Computed values

1. ScLaBiFeO6 in R3, +1.5% uniaxial strain along [0001]: r2SCAN (remark: not the ground state) net magnetization 0.50 μ_B/atom
2. Cu2PbSnS5 in P3m1: vdW-DF-cx near-Fermi-level density of states (DOS, window half-width ≈ 0.2 eV) 0.673 states/eV per atom
3. As2S2Te in I41md: MACE-MPA-0 (machine-learned potential) (remark: without LO-TO splitting) highest Γ-point phonon frequency 316 cm⁻¹
4. TiPS3 in C2/m: HSE06 calculated band gap E_g 0.00 eV
5. BaSrTi2O6 in Fm-3m, +1% uniaxial strain along [110]: r2SCAN calculated E_g (direct) 2.176 eV; vs experimental value: BaSrTi2O6 (alloy, Pm-3m): smallest direct gap 3.96 eV (film, optical transmittance)
6. AsAlO3 in R3m, at 4.5 GPa: PW91 average electron effective mass 0.71 m_e
7. ZrVN2 in P-3m1, -4.5% biaxial strain in the (0001) plane: PBEsol (remark: without LO-TO splitting) highest Γ-point phonon frequency 633 cm⁻¹
8. Hf2VC3 in P2/m: PBE near-Fermi-level density of states (DOS, window half-width ≈ 0.4 eV) 0.348 states/eV per atom
9. hexagonal GaTe: PBE+D3 calculated band gap E_g 0.18 eV; vs experimental value: GaTe (P63/mmc): smallest direct gap 1.45 eV (film, optical transmission)
10. PbI2, two-dimensional (2D) nanosheet: r2SCAN (remark: without LO-TO splitting) highest Γ-point phonon frequency 124 cm⁻¹
11. Sc3BSn in Pm-3m: PBEsol speed of sound (longitudinal, polycrystalline) 6.441 km s⁻¹, polycrystalline transverse sound velocity 4.038 km s⁻¹, Debye temperature (elastic) 491.6 K
12. Al4PSbAs2 in I-4: PBEsol (remark: without LO-TO splitting) highest Γ-point phonon frequency 390 cm⁻¹
13. Cs2InCoF6 in Fm-3m: PBEsol (remark: doubtful) density 5.515 g/cm3, lattice parameter along the a axis 8.736 angstrom
14. Si2GeO6 in C222, -2% biaxial strain in the (001) plane: GLLB-SC calculated E_g (direct) 8.164 eV
15. ordered Ge0.5Si0.5O2 in C2, -2% biaxial strain in the (001) plane: PET-MAD-S 1.6 (machine-learned potential) V/N 14.9 Å^3/atom
16. trigonal Te in P3221: LDA V/N 32.1 Å^3/atom; vs experimental value: volume 33.94 Å³/atom (diffraction)